Computed values

r2SCAN gives a Ta dopant on a vanadium site (9-fold site) in AlV3 (space group P4/mmm) (16.7% Ta) a lattice constant a of 3.112 Å, a lattice constant c of 5.954 Å, a mean distance from the doped site to its 9 nearest neighbours of 2.700 Å and a change in volume per atom of 4.860 %.
PBEsol predicts that a Ni dopant on a Co site in Co3GaMg2 (space group R-3m) (1 in 12) has a lattice constant a of 4.867 Å, a lattice constant c of 11.78 Å, a mean distance from the doped site to its 6 nearest neighbours of 2.458 Å and a change in volume per atom of -0.131 %.
HSE06 gives a Sn dopant on an As site in Al2As2Cs2O9 (space group P-1) (1 in 8) a lattice constant a of 5.126 Å, a lattice constant b of 7.348 Å, a lattice constant c of 8.321 Å, a mean distance from the doped site to its 4 nearest neighbours of 1.942 Å and a change in volume per atom of 1.424 %.
r2SCAN predicts that a Hf dopant on a Zr site in GeMg2Rh4Zr (space group P4/mmm) (1 in 4) has a lattice constant a of 4.323 Å, a lattice constant c of 6.391 Å, a mean distance from the doped site to its 14 nearest neighbours of 2.889 Å and a change in volume per atom of -0.285 %.
PBEsol gives Cd5HgSe5Te (space group Cm) a lattice constant a of 16.10 Å, a lattice constant b of 4.360 Å and a lattice constant c of 10.37 Å.
r2SCAN gives Cu2ZnSnSe2Te2 (space group Fmm2) a lattice constant a of 8.320 Å, a lattice constant b of 8.417 Å and a lattice constant c of 11.80 Å.
r2SCAN gives an Au dopant on a Rh site in Rh3Ti (space group P63/mmc) (1 in 18) a lattice constant a of 5.478 Å, a lattice constant c of 4.355 Å, a mean distance from the doped site to its 12 nearest neighbours of 2.754 Å and a change in volume per atom of 1.009 %.
PBEsol gives a Ni dopant on an Ir site in CoIrRu2 (space group P-6m2) (25% Ni) a lattice constant a of 2.660 Å, a lattice constant c of 16.49 Å, a mean distance from the doped site to its 12 nearest neighbours of 2.601 Å and a change in volume per atom of -1.664 %.
PBEsol gives Zr substituting for Ti (next to 12 Co, 2 Ta and 2 Ti) in Ti3TaCo8 (space group P-4m2) (1 in 6) a lattice constant a of 4.672 Å, a lattice constant c of 6.610 Å, a mean distance from the doped site to its 16 nearest neighbours of 2.809 Å and a change in volume per atom of 1.517 %.
r2SCAN predicts that a Hg dopant on a Zn site in ordered Cd0.5Zn0.5Se0.5Te0.5 (space group Cc) (1 in 8) has a lattice constant a of 8.717 Å, a lattice constant b of 8.713 Å, a lattice constant c of 7.457 Å, a mean distance from the doped site to its 4 nearest neighbours of 2.739 Å and a change in volume per atom of 1.533 %.
r2SCAN gives an Y dopant on a Hf site in HfP2Sc (space group I41/amd) (1 in 8) a lattice constant a of 5.285 Å, a lattice constant c of 10.60 Å, a mean distance from the doped site to its 6 nearest neighbours of 2.715 Å and a change in volume per atom of 1.712 %.
r2SCAN gives a Ge dopant on a Si site (site 4 of 4) in Co5Ni3Si4 (space group Pm) (1 in 8) a lattice constant a of 4.887 Å, a lattice constant b of 3.680 Å, a lattice constant c of 7.018 Å, a mean distance from the doped site to its 10 nearest neighbours of 2.426 Å and a change in volume per atom of 1.098 %.
r2SCAN predicts that As2Ni8Sn (space group P-1) has a lattice constant a of 4.465 Å, a lattice constant b of 5.036 Å, a lattice constant c of 6.770 Å, a density of 9.147 g/cm³, a mean distance to the nearest neighbour of 2.329 Å and a shortest distance between two atoms of 2.267 Å.
HSE06 predicts that cesium tribromide (CsBr3) (space group Pnma) has a lattice constant a of 10.35 Å, a lattice constant b of 6.809 Å, a lattice constant c of 9.682 Å, a density of 3.629 g/cm³, a mean distance to the nearest neighbour of 2.808 Å and a shortest distance between two atoms of 2.466 Å.
r2SCAN gives a Mo dopant on a Ti site in Al3Ni2Ru2Ti (space group Cm) (1 in 4) a lattice constant a of 5.726 Å, a lattice constant b of 12.03 Å, a lattice constant c of 3.008 Å, a mean distance from the doped site to its 14 nearest neighbours of 2.741 Å and a change in volume per atom of 0.340 %.
r2SCAN gives Si substituting for Al in SrPt3Al2 (space group P6/mmm) (16.7% Si) a lattice constant a of 5.686 Å, a lattice constant c of 3.879 Å, a mean distance from the doped site to its 6 nearest neighbours of 2.472 Å and a change in volume per atom of -0.758 %.
PBEsol gives Gd substituting for Ba in rock-salt BaO (space group Fm-3m) (1 in 16) a lattice constant a of 5.439 Å, a mean distance from the doped site to its 6 nearest neighbours of 2.398 Å and a change in volume per atom of -2.765 %.
r2SCAN predicts that beta-magnesium pyrovanadate has a lattice constant a of 4.941 Å, a lattice constant b of 5.393 Å and a lattice constant c of 10.54 Å. When it is measured, a = 4.93, b = 5.42, c = 10.679 Å (triclinic, powder XRD, on the paper's own axes).
r2SCAN predicts that an Ag dopant on an Y site in thortveitite-type yttrium disilicate (1 in 6) has a lattice constant a of 6.841 Å, a lattice constant b of 8.931 Å, a lattice constant c of 4.731 Å, a mean distance from the doped site to its 6 nearest neighbours of 2.214 Å and a change in volume per atom of -1.247 %.
r2SCAN predicts that NiPd2Sn4 (space group R-3m) has a lattice constant a of 4.210 Å, a lattice constant c of 27.67 Å, a density of 8.755 g/cm³, a mean distance to the nearest neighbour of 2.641 Å and a shortest distance between two atoms of 2.598 Å.
r2SCAN gives a Sb dopant on an As site (8-fold site) in As3RbZn4 (space group P4/mmm) (1 in 12) a lattice constant a of 4.169 Å, a lattice constant c of 10.47 Å, a mean distance from the doped site to its 8 nearest neighbours of 2.754 Å and a change in volume per atom of 1.607 %.
r2SCAN gives cubic barium stannate a lattice constant a of 4.136 Å, a density of 7.138 g/cm³, a mean distance to the nearest neighbour of 2.239 Å and a mean distance from O to its 2 nearest neighbours of 2.068 Å. Measurements on BaSnO3 (Pm-3m) find a = 4.117 Å (cubic) and a density of 7.24 g/cm³ (cubic, 298 K).
r2SCAN gives Al4Ni3Pt (space group I4/mmm) a lattice constant a of 4.103 Å and a lattice constant c of 11.84 Å.
r2SCAN predicts that a S dopant on an As site (site 1 of 2) in ordered In0.2Al0.8As0.4Sb0.6 (space group R3m) (7.14% S) has a lattice constant a of 4.290 Å, a lattice constant c of 52.40 Å, a mean distance from the doped site to its 4 nearest neighbours of 2.568 Å and a change in volume per atom of 0.148 %.
r2SCAN predicts that Au4CdSb3 (space group Cmmm) (remark: doubtful: the k-mesh, or the interpolation on it, may be too coarse) has a lattice constant a of 7.923 Å, a lattice constant b of 11.37 Å and a lattice constant c of 4.062 Å.
r2SCAN predicts that an As dopant on a Ge site (site 4 of 12) in ordered Ge0.75Si0.25 (space group R3m) (1 in 36) has a lattice constant a of 3.972 Å, a lattice constant c of 77.64 Å, a mean distance from the doped site to its 4 nearest neighbours of 2.471 Å and a change in volume per atom of 0.192 %.
r2SCAN gives Mg substituting for Ag (5-fold site) in Ag2Cr2O7 (space group P-1) (1 in 8) a lattice constant a of 6.727 Å, a lattice constant b of 6.932 Å, a lattice constant c of 7.184 Å, a mean distance from the doped site to its 5 nearest neighbours of 2.058 Å and a change in volume per atom of 0.608 %.
r2SCAN predicts that Ca2Au3Al4Si2 (space group Cmmm) has a lattice constant a of 4.123 Å, a lattice constant b of 24.45 Å, a lattice constant c of 4.263 Å, a density of 6.454 g/cm³, a mean distance to the nearest neighbour of 2.635 Å and a shortest distance between two atoms of 2.408 Å.
r2SCAN gives Sn substituting for Ti (site 2 of 4) in ZrTiN2 (space group P4mm) (25% Sn) a lattice constant a of 3.177 Å, a lattice constant c of 18.26 Å, a mean distance from the doped site to its 6 nearest neighbours of 2.319 Å and a change in volume per atom of 5.435 %.
r2SCAN gives Cu9La2Mn3P7 (space group P-6) (remark: not the ground state) a lattice constant a of 9.614 Å and a lattice constant c of 3.902 Å. In experiments on Cu9La2Mn3P7 (P-6), a = 9.644, c = 3.903 Å (single crystal, 173 K, single-crystal X-ray diffraction).
r2SCAN gives TaZn7 (space group Fm-3m) a lattice constant a of 7.793 Å.
PBEsol gives Mg2PdNi (space group P4/mmm) a lattice constant a of 4.186 Å and a lattice constant c of 3.336 Å.